First-principles data

Q: What does r2SCAN give for Ba6Ni5O15 (space group R32)?
A: The largest spin moment on one atom is 1.619 μB.

Task: estimate the MS-PBEl result for wurtz-stannite Cu2MnSiS4.
Answer: largest spin moment on one atom 4.343 μB
As measured, it has an ordered moment of 4.1 μB (for Mn, 2 K, neutron powder diffraction).

Task: estimate the WC result for RbFeS2 (space group C2/m).
Answer: largest spin moment on one atom 2.415 μB
When RbFeS2 (C2/c) is measured, the ordered moment is 1.8 μB (powder, for Fe, neutron diffraction).

Task: estimate the r2SCAN result for Cu incorporated on the Mn sublattice in Ti2MnFePt2Ga2 (space group P-4m2) (1 in 4).
Answer: largest spin moment on one atom 3.693 μB

Q: What does HSE06 give for Cu2MnGaSe4 (space group I-42m)?
A: The largest spin moment on one atom is 4.311 μB.

Q: What does N12 give for TiV2MoO6 (space group R3)?
A: The largest spin moment on one atom is 1.511 μB.

Task: estimate the PBEsol+U result for the (11-20) surface of InMnVF6 (space group P312) (5.5 Å film).
Answer: largest spin moment on one atom 4.699 μB

Task: estimate the r²SCAN+rVV10 result for H2FePO5 (space group C2/c) (remark: not the ground state).
Answer: largest spin moment on one atom 4.069 μB

Task: estimate the r²SCAN+rVV10 result for a (10-10)-oriented surface of Cs2SrMnBr6 (space group P-3m1) (20.0 Å film).
Answer: largest spin moment on one atom 4.607 μB

Q: What does r²SCAN+rVV10 give for a (10-11)-oriented surface of CdCo2F6 (space group P-31m) (13.2 Å film)?
A: The largest spin moment on one atom is 2.696 μB.

Task: estimate the r2SCAN result for a (010)-oriented surface of BaCuCrTe3 (space group P21/m) (4.2 Å film).
Answer: largest spin moment on one atom 3.428 μB

Task: estimate the SOGGA result for half-Heusler GdNiBi.
Answer: largest spin moment on one atom 6.812 μB

Task: estimate the PBEsol result for Re incorporated on the Si sublattice in orthorhombic BeSiN2 (1 in 8) (remark: doubtful: two programs disagree under PBEsol).
Answer: largest spin moment on one atom 0.446 μB

Q: What does GAM give for a (010)-oriented surface of Mn2ZrWO8 (space group Cmmm) (10.5 Å film) (remark: not the ground state)?
A: The largest spin moment on one atom is 3.839 μB.

Q: What does TASK give for DyAl3B4O12 (space group R32)?
A: The largest spin moment on one atom is 4.800 μB.

Task: estimate the PBEsol result for a free-standing 2D crystal of CuB2C8N8.
Answer: largest spin moment on one atom 0.681 μB